{"compound": "monoclinic Al6 Ga1 N1 P6", "space_group": "Cm, #8", "system": "Mg-on-Al substitution (Mg(Al)) (site 2 of 6), on 1 of 18 sublattice sites", "method": "r2SCAN meta-GGA", "remark": "doubtful", "energy of substitution [eV]": 1.4}
{"compound": "ilmenite-type LiNbO3", "space_group": "R-3, #148", "system": "S-on-O substitution (S(O)), on 1 of 24 sublattice sites", "method": "r2SCAN+rVV10", "calculated maximum gap around the Fermi energy [eV]": 3.178, "calculated energy of the lowest unoccupied state relative to the highest occupied state [eV]": 3.178, "measured": "undoped LiNbO3 (R3c): optical gap 3.78 eV (single crystal, indirect, non-reduced crystal, optical absorption)"}
{"compound": "beta-MgMoO4", "space_group": "C2/m, #12", "method": "GW (G₀W₀@r2SCAN)", "calculated maximum gap around the Fermi energy [eV]": 6.348, "calculated energy of the lowest unoccupied state relative to the highest occupied state [eV]": 6.348, "measured": "band gap 4.97 eV (single crystal, optical absorption edge)"}
{"compound": "monoclinic Au2 Rh1 Sr8", "space_group": "C2/m, #12", "system": "(010) slab, thickness t = 9.6 Å", "method": "BEEF-vdW", "D(E) averaged from about 0.2 eV below to about 0.2 eV above E_F [states/eV per atom]": 0.622}
{"compound": "O1-NiO2", "space_group": "P-3m1, #164", "system": "Br-on-O substitution (Br(O)), dopant: Br, 8.33%", "method": "r2SCAN+rVV10", "total spin moment per cell [Bohr magnetons]": 1, "largest atomic spin magnetic moment [Bohr magnetons]": 0.309}
{"compound": "trigonal Ge2 Rh3", "space_group": "P-3m1, #164", "system": "neutral interstitial H atom (H(i)), Ge-rich environment, 30 atoms per supercell", "method": "HSE06 hybrid DFT", "remark": "doubtful: it includes the strain energy of another functional's geometry", "formation energy E_f [eV]": 0.4}
{"compound": "orthorhombic Fe1 Ge1 Sc2 Si1", "space_group": "Imm2, #44", "method": "HSE06 hybrid DFT", "calculated bandgap [eV]": 0.0}
{"compound": "Co", "system": "(0001) surface slab, thickness ≈ 10 Å, Fe substituted for the outermost Co", "method": "DFT (PBEsol)", "average distance from each atom to its closest neighbor [Å]": 2.435, "thickness between the outermost atoms [Å]": 8.030, "separation between a replacement atom and the closest atom in the rest of the thin film [Å]": 2.489}